[HSE12] Mn2AuC (space group C2/m): volume per atom = 13.2 Å³ per atom
[DFT-r2SCAN] CaRh2Ge2 (space group I4/mmm): volume per atom = 17.9 Å³ per atom
[r2SCAN+rVV10] MoRu2 (space group C2/c), on the lattice of MoNi2: near-Fermi-level density of states (DOS, window half-width ≈ 0.2 eV) = 0.667 states/eV per atom
[DSH] MgZn3Se4 (space group Pm): calculated minimum direct band gap = 3.288 eV
[HISS] Cu3Ir4Pb2 (space group P-3m1): volume per atom = 15.1 Å³ per atom
[SevenNet-l3i5 (machine-learned potential)] PbB2ZrS5O (space group P1): transverse wave speed cT in a polycrystalline solid = 1.910 km s⁻¹, elastic Debye temperature θD = 230.4 K
[DFT-PBEsol] HfIn (space group P4/nmm): calculated band gap = 0.00 eV
[HSEsol] face-centered cubic elemental silver: calculated band gap = 0.00 eV [lab value: band gap = 0 eV (a metal, no gap)]
[DFT (LDA)] diboron trisulfide (B2S3) (space group Cmc2_1): volume per atom = 13.6 Å³ per atom [lab value: B2S3 (P21/c): volume = 20.04 Å³/atom (diffraction)]
[DFT (LDA)] Ti2Si (space group I4/mcm): calculated band gap = 0.00 eV
[r2SCAN+SOC] LaHg3Si (space group Fmm2): calculated band gap = 0.00 eV
[DFT-PBEsol] RuB2-type osmium diboride, at 6 GPa: near-Fermi-level density of states (DOS, window half-width ≈ 0.2 eV) = 0.204 states/eV per atom, unscreened plasma energy averaged over polarisation directions = 4.643 eV, product of resistivity and electron mean free path, averaged over directions = 14.86 10⁻¹⁶ Ω m²
[DD-PBE0] Al2BP3 (space group P3m1): calculated minimum direct band gap = 1.920 eV
[DFT-r2SCAN] Zr2Al (space group I4/mcm), +1.5% uniaxial strain along [100] (remark: without LO-TO splitting): top zone-centre optical mode = 367 cm-1
[PET-OMat-S (machine-learned potential)] TaNi6Sn (space group P4/mmm), +1% biaxial strain in the (110) plane (remark: without LO-TO splitting): top zone-centre optical mode = 242 cm-1
[DFT-HSE06] ScAgS2 (space group C2): calculated minimum direct band gap = 2.830 eV
[MS-B86bl] In2CuAu (space group Amm2): calculated band gap = 0.00 eV
[DFT-r2SCAN] Li2CdSnS3Se (space group Cm): enthalpy of formation = -1.00 eV atom⁻¹
[DFT (LDA)] K3Ag3Bi2 (space group R-3m): calculated minimum direct band gap = 0.817 eV
[DFT-r2SCAN] Sn2GeSi9 (space group P3m1), +1.2% uniaxial strain along [0001]: minimum optical phonon frequency ω_min at the Γ point (imaginary modes negative) = 42.45 cm-1
[DFT-PBEsol] B3AlSb3As (space group Amm2), at 1.5 GPa: volume per atom = 18.9 Å³ per atom
[DFT-r2SCAN] InGaAl2N4 (space group C2/m), at 7.5 GPa: longest Ga–neighbour distance in the first coordination sphere = 2.146 angstrom, relative volume change = -2.918 %
[DFT-r2SCAN] Bi2SeO6 (space group Ccce) (remark: without LO-TO splitting): top zone-centre optical mode = 859 cm-1
[DFT (LDA)] KNaCdTe2 (space group I-4m2): direction-averaged hole mass mh (harmonic mean) = 0.224 m₀, isotropic shear modulus μ (Hill approximation) = 8.05 GPa, VRH-averaged elastic modulus E = 21.92 GPa, c11 = 47.49 GPa, c12 = 13.79 GPa